crystal  symmetry  case  theory  remark  result  experimental value
Ni2RhAl  P4/mmm  -  HSE06  doubtful: it relaxed to a cell whose proportions differ from the given one's by over 8%  magnetization M 0.39 Bohr magnetons per atom  -
ω-Nb  P6/mmm  -  PET-OMAD-S (machine-learned potential)  -  min. optical phonon freq. at Γ (imag. as negative) -181.8 cm⁻¹  -
TaS2IBr  P-1  -  DD-PBE0+SOC  -  theoretical minimum direct band gap 2.550 eV  -
Ta2Cu  Fmmm  -  PBEsol  -  B0 194 GPa  -
Zr2VSe3Te3  P3m1  -  HSE06  -  density of electronic states g(E) within roughly 0.2 eV on either side of the Fermi level 0.166 states/eV per atom; spin polarization P close to the Fermi level 29.07 %; maximum local spin moment 1.989 Bohr magnetons  -
Co2Sn2Ge  P-3m1  -  PBEsol  -  min. optical phonon freq. at Γ (imag. as negative) 100.1 cm⁻¹  -
TaCr2  Fd-3m  -  optB88-vdW  -  cell volume per atom 13.8 Å3/atom  TaCr2 (P63/mmc): volume 14.11 Å³/atom (diffraction)
dicobalt carbide  Pnnm  [100] axis strained uniaxially by +1.2%  MACE-MPA-0 (machine-learned potential)  -  strain energy per atom 0.619 meV per atom; uniaxial stress (+ tensile, − compressive) 1.790 GPa  -
ScIn2AlN4  Cmmm  -  MACE-MPA-0 (machine-learned potential)  -  B0 190 GPa  -
Mg6ZnO7  I4/mmm  (110) biaxial strain, ε = +1.6%  rigid-ion Morse (force field)  -  cell volume per atom 9.7 Å3/atom  -
MgPO3  R-3  -  LDA  doubtful: it includes the strain energy of another functional's geometry  heat of formation -2.25 eV atom⁻¹  -
OsRuFe2P8  C2/m  [001] axis strained uniaxially by +1%  PBEsol  -  strain energy per atom 1.929 meV per atom; uniaxial stress (+ tensile, − compressive) 4.586 GPa  -
Sr4LaZn  P4/mmm  -  PBEsol  -  density of electronic states g(E) within roughly 0.4 eV on either side of the Fermi level 1.292 states/eV per atom  -
YAgS2  C2/m  -  LDA  doubtful  electron band mass 0.79 mₑ  -
Nb2TiAlC2  P63mc  -  rev-vdW-DF2  -  density of electronic states g(E) within roughly 0.4 eV on either side of the Fermi level 0.328 states/eV per atom  -
Sc2TiPd3  Cmmm  -  HSE03  -  cell volume per atom 17.4 Å3/atom  -
Fe4HfSi3  P4/mmm  (001) biaxial strain, ε = -3%  SCAN  doubtful: the average over energy may be far from the value at the Fermi level itself, and can even change the other way  density of electronic states g(E) within roughly 0.2 eV on either side of the Fermi level 0.280 states/eV per atom  -
BaSr5Si2O10  Fmm2  (001) biaxial strain, ε = -3.6%  PBEsol  -  cell volume per atom 14.0 Å3/atom  -
Rb2AgBr3Cl  Amm2  -  MS-B86bl  -  density of electronic states g(E) within roughly 0.2 eV on either side of the Fermi level 0.512 states/eV per atom  -
La2InCd  P4/mmm  -  HISS  -  min. optical phonon freq. at Γ (imag. as negative) 78.98 cm⁻¹  -
La3AuCu2  P4/mmm  -  HSE06  -  cell volume per atom 25.8 Å3/atom  -
Sr2Ta2O7  Cmcm  +2.25% shear strain between [100] and [001]  r2SCAN  without LO-TO splitting  highest phonon wavenumber at q = 0 (without LO–TO splitting) 878 cm⁻¹  -
Li2SnGeBr6  R3  -  r2SCAN  -  VRH shear modulus G 5.33 GPa; E_VRH 13.72 GPa; C11 20.89 GPa; C12 9.70 GPa; C13 4.74 GPa; C33 17.53 GPa  -
LiCu2VS3Se  Cm  -  r²SCAN+SOC  doubtful  electron band mass 2.92 mₑ  -